HSE06 predicts that Gd2O2Se (P-3m1) has a theoretical band gap of 3.20 eV. Experiment gives Gd2O2Se (P-3m1) a band gap of 3.6 eV (powder).
G0W0 with spin-orbit coupling predicts that the bismuth scandium selenide BiScSe3 (Pnma) has a theoretical band gap of 1.47 eV.
DD-r²SCANH gives Li2C2N8·2H2O (P-1) a theoretical band gap of 7.58 eV.
r²SCANh gives Al5C3N (P63mc) a theoretical band gap of 1.70 eV. When Al5C3N (alloy, P63/mmc) is measured, the band gap is 2.2 eV.
HSE06 gives the magnesium zinc telluride Mg3ZnTe4 (P-43m) a theoretical band gap of 2.76 eV.
HSE06 gives Y2SiSe (R-3m) a theoretical band gap of 0.00 eV.
HSE06 predicts that Tm2O2S (P-3m1) (remark: 4f levels left out) has a theoretical band gap of 4.16 eV.
HSE06 predicts that Ba24Pt3Ti20SiO72 (P3m1) has a theoretical band gap of 3.49 eV.
HSE06 predicts that hexagonal Li2O2 (P63/mmc) has a theoretical band gap of 4.69 eV. When Li2O2 (P63/mmc) is measured, the optical gap is 3.0 eV (powder, 295 K, UV/Vis diffuse reflectance).
HSE06 gives In2SeS5 (P1) a theoretical band gap of 2.53 eV.
HSE06 gives YN (F-43m) a theoretical band gap of 3.06 eV. When YN (Fm-3m) is measured, the band gap is 1.5 eV.
HSE06 predicts that Na3GdI3Br3 (R3) has a theoretical band gap of 4.28 eV.
HSE06 predicts that AgIn2AsTe2 (I-4m2) has a theoretical band gap of 0.51 eV.
DD-RSH-CAM with spin-orbit coupling gives WO2F2 (Pmc2_1) a theoretical band gap of 6.27 eV.
HSE06 gives the yttrium indium telluride YInTe3 (Ama2) a theoretical band gap of 1.43 eV.
HSE06 predicts that MgS2O7 (P-1) has a theoretical band gap of 7.92 eV.
r2SCAN predicts that the titanium boride Ti3B4 (Immm) has a theoretical band gap of 0.00 eV.
HSE06 gives Y2Se2S (Immm) a theoretical band gap of 1.85 eV.
DD-r²SCANH with spin-orbit coupling gives CaGeO3 (P2_1/c) a theoretical band gap of 6.91 eV.
r²SCAN+rVV10 predicts that the iron niobium selenide FeNbSe3 (P2_1/m) has a theoretical band gap of 0.00 eV.
r²SCAN+rVV10 gives the copper hafnium telluride Cu4HfTe4 (P-43m) a theoretical band gap of 1.50 eV.
HSE06 predicts that the cesium praseodymium silver telluride CsPr2Ag3Te5 (Cmcm) (remark: 4f levels left out) has a theoretical band gap of 1.54 eV.
HSE06 gives the lead indium aluminum oxide Pb8In15AlO40 (Cm) a theoretical band gap of 1.66 eV.
r2SCAN predicts that BaSeO4 (I4_1/a) has a theoretical band gap of 4.71 eV.